formula & symmetry & case & theory & remark & result & lab value \\
\hline
Tm8SiP6 & Fm-3m & - & DFT (r2SCAN) & - & formation energy -1.6 eV per atom & - \\
SbAs$_{3}$O$_{6}$(0001) surface & R3c, no. 161 & - & DFT (r2SCAN) & - & surface energy 0.1 J/m² & - \\
SiC & R-3m & temperature: 300, grain: 20 & DFT (r2SCAN) & - & lattice thermal conductivity in its best direction at 300 K by the Boltzmann equation in r2SCAN 365.82 W/(m K); mean lattice thermal conductivity with one isotope of each element at 300 K by the Boltzmann equation in r2SCAN 365.65 W/(m K); share of the heat-carrying phonons' scattering that is by four-phonon collisions at 300 K by the Boltzmann equation in r2SCAN 1.4 %; free path beyond which half of the heat is carried at 300 K by the Boltzmann equation in r2SCAN 423.0 nm; lattice thermal conductivity along a at 300 K by the Boltzmann equation in r2SCAN 365.82 W/(m K); lattice thermal conductivity along b at 300 K by the Boltzmann equation in r2SCAN 365.82 W/(m K) & SiC (6H, P63mc): thermal conductivity = 4.9 W/(cm K), or 490 W/(m K) (in the basal plane, 298 K) \\
Hf$_{2}$Te & C2/m, no. 12 & - & DFT (r2SCAN) & - & phonon-limited resistivity at 300 K along the best direction in r2SCAN 67.69 μΩ cm & - \\
KYMg2S4 & P-3m1 & - & DFT (r2SCAN) & - & formation energy -1.9 eV per atom & - \\
CaGa2As2 & R-3m & - & r2SCAN+rVV10 & - & bulk modulus 64 GPa & - \\
ZrCdTl2 & P4/mmm & - & DFT (r2SCAN) & - & computed band gap 0.0 eV & - \\
SnSeS & R3m, no. 160 & - & HSE06+D3 & - & computed band gap 1.3 eV & SnSeS (alloy, P-3m1): band gap = 1.59 eV (nanostructure, diffuse reflectance) \\
sodium metatantalate (NaTaO$_{3}$) & R3c, no. 161 & - & DFT (r2SCAN) & without LO-TO splitting & highest zone-center phonon frequency 953 cm⁻¹ & - \\
dicesium tetramolybdate (Cs$_{2}$Mo$_{4}$O$_{13}$) & P6$_{3}$, no. 173 & - & r2SCAN+U & - & net magnetic moment 0.0 μB per atom & - \\
PdAuAl2 & Fm-3m & (331) surface & DFT (r2SCAN) & - & work function 4.6 eV & - \\
Pd$_{5}$Au$_{2}$O$_{8}$ & P4$_{1}$2$_{1}$2, no. 92 & - & DFT (PBEsol) & - & computed band gap 0.0 eV & - \\
ordered Na$_{0.5}$Li$_{0.5}$MoO$_{2}$ & C2/m, no. 12 & - & hybrid DFT (HSE06) & - & density 6.08 g/cm³ & - \\
Cu2Ta3NbO11 & Cc & temperature: 300 & Boltzmann equation in r2SCAN+U & - & mean lattice thermal conductivity in r2SCAN+U at 300 K 2.12 W/(m K); mean width of the phonons, as a share of their frequency, in r2SCAN+U at 300 K 3.1 %; share of the lattice thermal conductivity that is tunnelling between modes at 300 K by the Boltzmann equation in r2SCAN+U 32.18 % & - \\
Tl$_{4}$Ge$_{8}$S$_{3}$ & P$\bar{3}$m1, no. 164 & wavelength: 850, thickness: 1500, diameter: 20, bias: 2, gap: HSE06, bands: hse06 & a photodiode's simulation (drift-diffusion, with HSE06's gap and carriers and r2SCAN+rVV10's spectrum) & - & photodiode bandwidth 11.99 GHz; quantum efficiency at 850 nm 98 %; bandwidth-efficiency product 11.76 GHz; saturation current density 1402.8 A/cm² & - \\
BiVTeO$_{6}$ & P$\bar{4}$2$_{1}$m, no. 113 & - & r2SCAN, static, by perturbation theory & - & powder-averaged static d 14.42 pm/V; largest static d for like polarisations 19.70 pm/V & - \\
Cu7SnS8 & F-43m & - & DFT (r2SCAN) & - & volume 18 Å³ per atom & - \\
La$_{3}$Al$_{4}$O$_{7}$ & C2/m, no. 12 & - & DFT (r2SCAN) & - & largest atomic moment 0.08 μB; magnetisation 0.06 T; size of the spin polarisation at Fermi level 1 % & - \\
Sc$_{2}$SCl$_{2}$ & P$\bar{3}$m1, no. 164 & - & r2SCAN+rVV10 & - & net magnetic moment 0.0 μB per atom & - \\
KAl11O17 & P63/mmc & - & DFT (r2SCAN) & - & bulk modulus 168 GPa & - \\
Rh$_{2}$Sb & Pnma, no. 62 & - & DFT (r2SCAN) & - & formation energy -0.4 eV per atom & - \\
Ni2Ga2Al & P-3m1 & (02-21) surface, no spin & DFT (r2SCAN) & - & surface energy 1.7 J/m² & - \\
monoclinic H1 Mn2 Y1 & C2 & - & DFT (r2SCAN) & - & density 5.37 g/cm³; cohesive energy 3.44 eV/atom & - \\
Sr$_{4}$Sb$_{2}$Se & Cc, no. 9 & - & hybrid DFT (HSE06) & - & computed band gap 1.7 eV & - \\